| formula | space group | case | functional | remark | computed band gap [eV] | measured |
|---|---|---|---|---|---|---|
| cubic Ga4As3P | P-43m, No. 215 | - | HSE06@PBE | - | 1.2 | Ga4As3P (alloy, F-43m): band gap 1.72 eV (film, photoluminescence) |
| (001) rock-salt yttrium mononitride surface | Fm-3m, No. 225 | slab thickness = 12.3 Å | DFT (PBE) | - | 0.2 | bulk YN (Fm-3m): band gap 1.5 eV |
| orthorhombic ZnCd3S4 | Amm2, No. 38 | - | hybrid DFT (HSE06) | - | 2.3 | - |
| orthorhombic W2S3Te | Pmn2_1, No. 31 | 2D sheet, 3 monolayers | PBE+D3(BJ) | doubtful: the gap is so narrow that the bands may be crossed or inverted | 0.0 | - |
| Ga3As2Sb | Imm2 | - | DFT (PBE) | - | 0.2 | - |
| rhombohedral aluminium carbide | R-3m, No. 166 | - | HSE06+D3(BJ) | - | 2.2 | band gap 2.3 eV (single crystal, optical absorption) |
| (100) tetragonal Al2GaAs3 surface | I-4m2, No. 119 | slab thickness = 8.0 Å | DFT (PBEsol) | - | 1.0 | - |
| (0001) hexagonal PbMgLi2 surface | P6_3/mmc, No. 194 | slab thickness = 17.3 Å | RPBE | - | 0.0 | - |